Computed values

crystal, symmetry, case, theory, ionization potential (semilocal DFT) [eV], EA (semi-local DFT) [eV], experimental value
bixbyite In₂O₃, Ia-3, (111)-oriented surface, r2SCAN+rVV10, 6.94, 5.29, "electron affinity 4.18 eV ((111) face, 300 K, photoemission); In2O3 (Ia-3): ionisation energy 8.15 eV"